DFT-PBE predicts that Zn₂SiO₄-II ((001) in-plane biaxial strain of -1.5%) (remark: doubtful) has a directional harmonic mean hole mass ⟨1/mh*⟩⁻¹ of 3.187 mₑ.
SevenNet-0+D3(BJ) (machine-learned potential) predicts that AsF5 in I4/m (-0.8% biaxial strain in the (001) plane) has a V/N of 13.7 Å3/atom. As measured, unstrained AsF5 (P63/mmc) has a volume of 15.42 Å³/atom (diffraction).
Tersoff (force field) gives SiGe3 in P-4m2 a V/N of 21.9 Å3/atom.
DFT-PBEsol predicts that CuCNO in R3m (remark: without LO-TO splitting) has a highest phonon wavenumber at q = 0 (without LO–TO splitting) of 2363 1/cm.
PET-OMat-S (machine-learned potential) predicts that LiLaSb₂O₇ in I4̄m2 has a wavenumber of the lowest-lying optical phonon at the Brillouin zone centre (negative if imaginary) of 103.5 1/cm.
DFT-PBEsol predicts that Li₂BiNbO₆ in R3 ((0001) in-plane biaxial strain of -0.5%) has a V/N of 11.0 Å3/atom.
DFT-PBEsol predicts that FeNi₂Pt in Pmmm has a mean density of states in a window of roughly ±0.2 eV centred on EF of 1.078 states/eV per atom, a ⟨vF⟩ of 2.657 10⁵ m/s, an electron spin polarization in an energy window around EF of -55.11 % and a largest atomic spin magnetic moment of 2.822 μ_B.
rev-vdW-DF2 predicts that SnPt₂S₆ in P3̄1m ((0001) in-plane biaxial strain of -2%) has a strain energy Es of 9.657 meV/atom and an average in-plane normal stress (+ tensile, − compressive) of -3.747 GPa.
DFT-PBE gives TiYAl2O6 in Imm2 a wavenumber of the lowest-lying optical phonon at the Brillouin zone centre (negative if imaginary) of 29.85 1/cm.
AM05+U predicts that Ba2FeVO6 in Pmm2 has a magnetization M of 0.50 μB/atom.
PBE+D3(BJ) predicts that VMoS₂Se₂ in P3m1 (fixed NbMoS₂Se₂ cell) has a mean density of states in a window of roughly ±0.2 eV centred on EF of 0.288 states/eV per atom, an electron spin polarization in an energy window around EF of -48.99 % and a largest atomic spin magnetic moment of 0.777 μ_B.
DFT (r2SCAN) gives TiNbCo6 in P-6m2 (remark: doubtful) an enthalpy of formation of -0.08 eV/atom.
DFT-PBEsol gives cubic CsPbF3 in Pm-3m (-1.5% uniaxial strain along [001]) an average electron effective mass of 0.40 mₑ.
GLLB-SC gives a 2D form of ordered W₀.₂₅Mo₀.₇₅O₃ (under an in-plane biaxial strain of +1%) an average electron effective mass of 0.73 mₑ.
DFT-PBE gives Pb₃ZrTi₂O₉ in Pm ((010) in-plane biaxial strain of +0.8%) a maximum distance from O to its first-shell neighbors of 2.137 Å and a relative change in the (010) interplanar spacing of -0.596 %.
PET-MAD-S 1.6 (machine-learned potential) gives a sheet of BiSb3S6 (+1% uniaxial strain in its plane, at right angles to a shortest lattice vector) a strain energy Es of 0.150 meV/atom and a 2D uniaxial stress σ (positive in tension) of 0.129 N/m.